compound & space group & system & functional & remark & result & observed \\
\hline
BiO2 & C2/c & +3% biaxial strain in the (001) plane & r²SCAN & - & average in-plane stress (tensile positive) 4.659 GPa & - \\
orthorhombic BeMg$_3$TeS$_3$ & Amm2 & - & GGA-PBEsol & - & real part of the complex refractive index at 193 nm 2.366; 193 nm extinction coefficient 2.079; long-wavelength refractive index n$_∞$ averaged over polarisation directions 2.223 & - \\
rhombohedral Sn$_6$NO & R$\bar{3}$ & in the unit cell of V$_6$NO & GGA-PBEsol & - & density of states N(E) averaged over approximately E$_F$ ± 0.2 eV 0.482 states/eV per atom & - \\
trigonal RuMo$_4$Ni & P3m1 & at 7.5 gigapascals & r²SCAN & - & volume change -2.708 % & - \\
tetragonal BaZn$_2$Bi$_2$ & I4/mmm & under uniaxial strain of +1.5% in the [110] direction & r²SCAN & doubtful: the k-mesh, or the interpolation on it, may be too coarse & ⟨ε$_⊥$⟩ -0.728 % & - \\
orthorhombic AgSn$_2$Se$_3$ & Immm & under biaxial strain of -2% in the (001) plane & MS0 & - & density of states N(E) averaged over approximately E$_F$ ± 0.2 eV 0.328 states/eV per atom & - \\
LuNi2 & Fd-3m & on the lattice of ScNi2 & r²SCAN & - & average nearest-neighbour interatomic distance 2.560 angstrom; average distance from the Lu site to its 16 nearest neighbors 2.871 angstrom & - \\
orthorhombic titanium monoboride & Pnma & under uniaxial strain of +4.5% in the [100] direction, other dimensions fixed & HSE06 & - & theoretical energy gap 0.00 eV & unstrained TiB (Pnma): band gap 0 eV (a metal, no gap) \\
tetragonal lanthanum vanadate & I4$_1$/amd & - & vdW-DF-cx & - & volume 15.2 A^3/atom & LaVO4 (P21/c): volume 13.90 Å³/atom (293 K, diffraction) \\
L12 Ni$_3$Fe & - & under biaxial strain of +4.5% in the (111) plane & r²SCAN & - & volume 11.6 A^3/atom & unstrained Ni3Fe (Pm-3m): volume 11.14 Å³/atom (diffraction) \\
Ca2CoPt3 & R-3m & - & GGA-PBEsol & not the ground state & volume 17.4 A^3/atom & - \\
orthorhombic CdSnS$_2$ & Pmmm & - & PET-OMat-S (machine-learned potential) & - & Voigt–Reuss–Hill shear modulus 23.82 GPa; E$_{Hill}$ 63.23 GPa; Voigt-Reuss-Hill Poisson ratio ν$_{VRH}$ 0.327; polycrystalline longitudinal elastic wave velocity v$_l$ 4.165 km/s; transverse sound velocity v$_t$ of the polycrystalline aggregate 2.111 km/s; Debye temperature Θ$_D$ from the average sound velocity 248.0 K & - \\
MgZnHg4Te6 & Cm & - & r²SCAN & - & volume 33.9 A^3/atom & - \\
tetragonal Rb$_2$TlCl$_5$ & I4mm & - & AM05 & without LO-TO splitting & highest-frequency Γ mode without LO–TO splitting 275 cm-1 & - \\
tetragonal PbMn$_4$Se$_2$Te$_3$ & I$\bar{4}$m2 & - & GGA-PBEsol & - & density of states N(E) averaged over approximately E$_F$ ± 0.2 eV 0.431 states/eV per atom; near-E$_F$ spin polarization -35.86 %; maximum local spin moment 4.260 μB & - \\
hexagonal ordered InSb$_{0.5}$As$_{0.5}$ & P$\bar{6}$m2 & - & HSE06 & - & theoretical energy gap 0.00 eV & InSb0.5As0.5 (alloy, zinc blende, F-43m): band gap 0.11 eV (film, 5 K, magneto-infrared transmission) \\